At the PET-OMat-S+D3(BJ) (machine-learned potential) level, tetradymite-type Bi₂Te₂Se shows a formation energy per atom of -0.31 eV per atom. Measurements on it find a formation enthalpy of -102 kJ/mol (at 298 K, by electromotive force measurements).
At the BLYP level, a (101̄0)-oriented aluminum nitride surface (10.8 Å thick) shows an E_vac − E_VBM of 5.26 eV. Experiment gives AlN (P63mc) an ionisation energy of 9.5 eV (air-exposed epitaxial film, unchanged after sputter and anneal, synchrotron ARUPS).
At the DFT (PBEsol) level, HfTi₂N₃ (I4/mmm) shows an average DOS within approximately ±0.4 eV of the Fermi level of 0.373 states/eV per atom.
At the r2SCAN meta-GGA level, a (001)-oriented bcc tantalum surface (11.5 Å thick) (remark: doubtful: it includes the strain energy of another functional's geometry) shows a surface energy per unit area of 2.68 J/m2. As measured, Ta (bcc, Im-3m) has a mean surface energy of 2.9 J/m² (value for 0 K).
According to DFT (PBE), SiGe (C2/m) (remark: doubtful: it includes the strain energy of another functional's geometry) has a formation energy per atom of 0.03 eV per atom.
According to DFT (PBE), Mg_In in InAlPSb (P3m1) (with 25% magnesium) has a unit-cell edge length a of 4.151 Å, a unit cell dimension c of 7.265 Å, an average distance from the dopant site to its 4 nearest neighbors of 2.666 Å and a volumetric strain based on volume per atom of -3.016 %.
At the DFT (PBE) level, a (100)-oriented MgZnHgTe₃ surface (Imm2) (4.5 Å thick) (remark: doubtful: it includes the strain energy of another functional's geometry) shows a surface energy per unit area of 0.23 J/m2.
According to r²SCAN+rVV10, MoAl5 (R-3c) has an average DOS within approximately ±0.4 eV of the Fermi level of 0.228 states/eV per atom.
According to r²SCAN+rVV10, a (010)-oriented Ba₂PdO₃ surface (Immm) (4.1 Å thick) has an E_vac − E_VBM of 3.18 eV.
According to PW91, Au_Mn in Rb₂MnS₂ (Ibam) (on 1 of 6 sublattice sites) (remark: not the ground state) has a total magnetic moment per cell of 24 Bohr magnetons and a maximum local spin moment of 4.281 Bohr magnetons.
According to revTPSS, Cl_O (site 3 of 5) in titanium dioxide (C2) (on 1 of 16 sublattice sites) has a total magnetic moment per cell of 1 Bohr magnetons and a maximum local spin moment of 0.366 Bohr magnetons.
At the DFT (PBEsol) level, a neutral Ge vacancy in SnGePAs (Cm) (36-atom cell) shows an average DOS within approximately ±0.4 eV of the Fermi level of 0.338 states/eV per atom.
According to DFT (PBE), the (110) surface of Pb4SSe3 (P4/mmm) (15.1 Å film) has an electron affinity of 3.64 eV.
According to r2SCAN meta-GGA, a (110)-oriented PbCl2-type ytterbium dihydride surface (5.9 Å thick) (remark: doubtful: it includes the strain energy of another functional's geometry) has a surface energy per unit area of 0.99 J/m2.
At the r2SCAN meta-GGA level, TiMoNi₄ (C2/m) (remark: doubtful: it includes the strain energy of another functional's geometry) shows a formation energy per atom of -0.22 eV per atom.
According to DFT (PBE), a neutral Sb-on-Al antisite in InAlAsSb (R3m) (28-atom cell, from the pure elements) (remark: doubtful: it includes the strain energy of another functional's geometry) has a formation energy of 0.87 eV.
According to PET-OMat-S (machine-learned potential), neutral Zn_Cd (site 2 of 2) in Cd₂Zn₃S₄Se (Cm) (30-atom supercell, referenced to the pure elements) has a formation energy of -0.41 eV.
According to rev-vdW-DF2, Cd_In in ordered In₀.₂₅Ga₀.₇₅S (P3m1) (on 1 of 4 sublattice sites) (remark: doubtful) has a total magnetic moment per cell of 0.126 Bohr magnetons and a maximum local spin moment of 0.014 Bohr magnetons.
According to DFT (PBEsol), a (100)-oriented InGaAlN₃ surface (P2₁) (4.9 Å thick) has a calculated bandgap of 0.82 eV.
According to DFT (PBEsol), a neutral N interstitial in HfZrTi2N4 (I-4m2) (32-atom cell) has an average DOS within approximately ±0.4 eV of the Fermi level of 0.360 states/eV per atom.
At the DFT (PBEsol) level, the (110) surface of RbNaTiF6 (F-43m) (9.0 Å film) (remark: doubtful: it includes the strain energy of another functional's geometry) shows a surface energy per unit area of 0.28 J/m2.
According to DFT (PBEsol), neutral Mg_Zn (site 1 of 2) in ordered Mg₀.₂₅Zn₀.₇₅O (Amm2) (32-atom supercell, referenced to the pure elements) has a formation energy of -2.41 eV.
At the DFT (PBE) level, the (100) surface of TiWO5 (Pmn21) (7.6 Å film) (remark: doubtful: it includes the strain energy of another functional's geometry) shows a surface energy per unit area of 0.45 J/m2.
At the PBE+D4 level, a nanosheet of bismuth telluroiodide (P3m1) (1 ML) (remark: doubtful) shows an E_vac − E_VBM of 5.54 eV.